Within r2SCAN+DMFT at 600 K with a fixed double counting, hexagonal CoNiGe (P63/mmc) (double counting: fixed, kelvin: 600) is found to have a percentage of magnetic-ion-derived states at the poorer edge of the DMFT gap Eg, reported as 0 if Eg is zero or set by a wide band of 0.00 %.

Within r2SCAN meta-GGA, rhombohedral MgZn2GaN3 (R3m) is found to have a B0 of 152 GPa.

The (331) surface of YPtAuCd (F-43m) was studied in r2SCAN+rVV10, where its γ_surf equals 1.33 J/m².

C11b niobium disilicide was studied in r2SCAN meta-GGA, where its volume equals 14.7 Å^3/atom. Experiment gives NbSi2 (P6222) a volume of 14.60 Å³/atom (diffraction).

Within r2SCAN meta-GGA, HfZr4C4 (C2) (no spin) is found to have a theoretical density of 7.55 g/cm3, a cohesive energy Ec of 7.59 eV atom⁻¹ and a density of states at the Fermi level of 0.259 per eV per atom.

Within AFQMC on cohesion (with the RPA's size correction), monoclinic Y4N2SeS2 (C2/m) is found to have an AFQMC cohesive energy of 6.14 eV atom⁻¹ and a correlation fraction of the cohesive energy (E_coh^corr/E_coh) of 31 %.

The (0001) surface of trigonal Bi4As2Se3 (P-3m1) was studied in r2SCAN+D4, where its ionisation energy equals 5.84 eV.

Within r2SCAN meta-GGA, tetragonal Mn3Pd (P4/mmm) (remark: the magnetic order is undecided) is found to have a net magnetic moment μ of 0.38 μB per atom.